Task: estimate the r2SCAN meta-GGA result for NaLiZnF4 (Cmcm, no. 63).
Answer: mean atomic volume 12.4 Å³/atom

Q: What does r2SCAN meta-GGA give for ZrVRu2 (Fm-3m, no. 225)?
A: The mean atomic volume is 15.4 Å³/atom.

Task: estimate the r2SCAN meta-GGA result for LaRhGe2 (Immm, no. 71).
Answer: mean atomic volume 20.5 Å³/atom

Q: What does r2SCAN meta-GGA give for CaHgF5 (C2/c, no. 15)?
A: The mean atomic volume is 17.1 Å³/atom.

Task: estimate the r2SCAN+rVV10 result for Tl3Cr2PuSe6 (C2/m, no. 12).
Answer: mean atomic volume 25.1 Å³/atom

Task: estimate the r2SCAN meta-GGA result for Y2ScSi2 (Immm).
Answer: mean atomic volume 22.5 Å³/atom

Task: estimate the r2SCAN meta-GGA result for LaGeSi (Immm, no. 71).
Answer: mean atomic volume 23.1 Å³/atom

Q: What does r2SCAN meta-GGA give for CuMnCrSe4 (Imma, no. 74)?
A: The mean atomic volume is 20.1 Å³/atom.

Q: What does r2SCAN+rVV10 give for NH4InBr3 (P-1, no. 2)?
A: The mean atomic volume is 20.7 Å³/atom.

Q: What does r2SCAN meta-GGA give for ScCo2B2C (I4/mmm)?
A: The mean atomic volume is 9.9 Å³/atom.

Q: What does r2SCAN meta-GGA give for CaMg2Au4 (I4/mmm, no. 139)?
A: The mean atomic volume is 19.6 Å³/atom.

Task: estimate the r2SCAN+U result for Bi2Cr3O8 (P63mc).
Answer: mean atomic volume 13.8 Å³/atom

Q: What does r2SCAN meta-GGA give for Sc4IrZn3 (P4/mmm, no. 123)?
A: The mean atomic volume is 17.9 Å³/atom.

Task: estimate the r2SCAN meta-GGA result for SrNiGe (C2/m, no. 12).
Answer: mean atomic volume 22.6 Å³/atom
In the lab, SrNiGe (Pnma) shows a volume of 22.71 Å³/atom (293 K, diffraction).

Task: estimate the r2SCAN+U+rVV10 result for copper(II) selenite (C2/m, no. 12).
Answer: mean atomic volume 13.4 Å³/atom
Experiment gives CuSeO3 (P-1) a volume of 13.20 Å³/atom (diffraction).

Task: estimate the r2SCAN+rVV10 result for BaAg2Te2 (I4/mmm).
Answer: mean atomic volume 28.8 Å³/atom

Task: estimate the r2SCAN meta-GGA result for CoRuSe4 (P21/c, no. 14).
Answer: mean atomic volume 17.5 Å³/atom

Q: What does r2SCAN meta-GGA give for BaMg11Pd (C2/m)?
A: The mean atomic volume is 24.0 Å³/atom.

Q: What does r2SCAN meta-GGA give for Sr3Ni4Si4 (Immm, no. 71)?
A: The mean atomic volume is 18.8 Å³/atom.

Q: What does r2SCAN meta-GGA give for ZrPdGa5 (P4/mmm, no. 123)?
A: The mean atomic volume is 17.3 Å³/atom.

Q: What does r2SCAN meta-GGA give for Sr2AgO2F2 (I4/mmm, no. 139)?
A: The mean atomic volume is 15.5 Å³/atom.

Q: What does r2SCAN meta-GGA give for Sc2CuSb4 (P-4m2, no. 115)?
A: The mean atomic volume is 23.1 Å³/atom.

Q: What does r2SCAN meta-GGA give for Eu3CrO6 (Cmc21, no. 36)?
A: The mean atomic volume is 14.7 Å³/atom.

Q: What does r2SCAN meta-GGA give for TlCuPSe3 (P21/c, no. 14)?
A: The mean atomic volume is 25.6 Å³/atom.
As measured, it has a volume of 24.70 Å³/atom (175 K, diffraction).